DFT results

r2SCAN+rVV10 predicts that Be₂F₆KLi in C2/c, #15 (remark: without LO-TO splitting) has a highest Γ-point phonon frequency of 956 1/cm.
In the lab, NaNO2 (Imm2) shows a highest zone-centre phonon of 1327 cm⁻¹ (powder, Raman). DFT-r2SCAN predicts that NaNO2 in Imm2 (remark: without LO-TO splitting) has a highest Γ-point phonon frequency of 1367 1/cm.
DFT-r2SCAN gives O₆ScTaTi in Pc, #7 (remark: without LO-TO splitting) a highest Γ-point phonon frequency of 843 1/cm.
r2SCAN+rVV10 gives alpha-calcium pentafluoroaluminate (remark: without LO-TO splitting) a highest Γ-point phonon frequency of 705 1/cm.
r2SCAN+rVV10 predicts that AlNaO₄Si in P1, #1 (remark: without LO-TO splitting) has a highest Γ-point phonon frequency of 1115 1/cm.
r2SCAN+rVV10 gives As₁₂ReSn₂Tc₅ in Cmc2₁, #36 (remark: without LO-TO splitting) a highest Γ-point phonon frequency of 328 1/cm.
DFT-r2SCAN gives Ta3O6N in Cc (remark: without LO-TO splitting) a highest Γ-point phonon frequency of 949 1/cm.
DFT-r2SCAN gives CaO₆SrZr₂ in P4₂mc, #105 (remark: without LO-TO splitting) a highest Γ-point phonon frequency of 780 1/cm.
DFT-r2SCAN predicts that O₆Pb₂TeZn in R3̄, #148 (remark: without LO-TO splitting) has a highest Γ-point phonon frequency of 711 1/cm.
r2SCAN+rVV10 gives LiSbTe₂ in R3̄m, #166 (remark: without LO-TO splitting) a highest Γ-point phonon frequency of 215 1/cm.
r2SCAN+rVV10 predicts that PtRa₄Se₃ in P4/mmm, #123 (remark: without LO-TO splitting) has a highest Γ-point phonon frequency of 136 1/cm.
DFT-PBEsol gives Cs₂PoSSe in Imm2, #44 (remark: without LO-TO splitting) a highest Γ-point phonon frequency of 222 1/cm.
r2SCAN+D4 gives HgNbO3 in P-31m (remark: without LO-TO splitting) a highest Γ-point phonon frequency of 734 1/cm.
DFT-r2SCAN gives Na2Sr2Ti4VSi2O16(PO4) in C2 (remark: without LO-TO splitting) a highest Γ-point phonon frequency of 1057 1/cm.
HSE06+D3 gives barium dihydride in P6₃/mmc, #194 (remark: without LO-TO splitting) a highest Γ-point phonon frequency of 1060 1/cm.
r2SCAN+rVV10 predicts that BBiF₆ in P2₁, #4 (remark: without LO-TO splitting) has a highest Γ-point phonon frequency of 1096 1/cm.
DFT-r2SCAN gives Cs₂GeO₄Sr in Pmn2₁, #31 (remark: without LO-TO splitting) a highest Γ-point phonon frequency of 785 1/cm.
r2SCAN+rVV10 gives As₂Ga₂Te₅ in P3̄m1, #164 (remark: without LO-TO splitting) a highest Γ-point phonon frequency of 289 1/cm.
DFT-r2SCAN predicts that F₆HfPb in R3̄, #148 (remark: without LO-TO splitting) has a highest Γ-point phonon frequency of 620 1/cm.
r2SCAN+rVV10 gives BeF₄KLi in P6₃, #173 (remark: without LO-TO splitting) a highest Γ-point phonon frequency of 879 1/cm.
r2SCAN+rVV10 gives Cl₇K₃Mg₂ in I4/mmm, #139 (remark: without LO-TO splitting) a highest Γ-point phonon frequency of 315 1/cm.
r2SCAN+D4 predicts that Cd2At2IO9(IO3) in P21 (remark: without LO-TO splitting) has a highest Γ-point phonon frequency of 788 1/cm.
DFT-r2SCAN gives LiAlBr4 in Cmcm (remark: without LO-TO splitting) a highest Γ-point phonon frequency of 430 1/cm.
DFT-r2SCAN gives BiLuO₈P₂ in P3₂21, #154 (remark: without LO-TO splitting) a highest Γ-point phonon frequency of 1155 1/cm.
DFT-HSE06 predicts that F₆GeHgRb in P1̄, #2 (remark: without LO-TO splitting) has a highest Γ-point phonon frequency of 672 1/cm.
DFT-r2SCAN gives AlNaP₂S₆ in Fdd2, #43 (remark: without LO-TO splitting) a highest Γ-point phonon frequency of 620 1/cm.
DFT-r2SCAN gives magnesium indium selenide in I4̄, #82 (remark: without LO-TO splitting) a highest Γ-point phonon frequency of 287 1/cm.
r2SCAN+rVV10 predicts that CaLiP in P6₃/mmc, #194 (remark: without LO-TO splitting) has a highest Γ-point phonon frequency of 470 1/cm.
DFT-r2SCAN gives AcClO₂Pb in Cmcm, #63 (remark: without LO-TO splitting) a highest Γ-point phonon frequency of 512 1/cm.
DFT-r2SCAN gives NaAlF4 in R-3m (remark: without LO-TO splitting) a highest Γ-point phonon frequency of 697 1/cm.
r2SCAN+rVV10 gives wurtzite-stannite CdCu₂S₄Si (remark: without LO-TO splitting) a highest Γ-point phonon frequency of 524 1/cm.
r2SCAN+rVV10 gives WO3 in R3c (remark: without LO-TO splitting) a highest Γ-point phonon frequency of 1064 1/cm.